Computed values

As measured, BaCuTeF (P4/nmm) has a band gap of 2.3 eV. With r2SCAN, we obtain for BaCuTeF in P4/nmm, #129 a calculated smallest direct gap of 1.177 eV.
With PBEsol, we obtain for GaAlP2 in Cm, #8 a density of 3.247 g/cm³, a mean distance to the nearest neighbour of 2.360 Å, a lattice constant a of 12.79 Å, a lattice constant b of 3.858 Å, a lattice constant c of 10.91 Å and a β of the conventional cell of 115.2 °.
With PBEsol, we obtain for TaTi3Ge4Si4 in C2 a density of states within about 0.4 eV of the Fermi level of 0.301 states/eV per atom.
Calculations on ScIn2P2As in P-6m2, #187 with LDA yield a density of states within about 0.2 eV of the Fermi level of 0.130 states/eV per atom.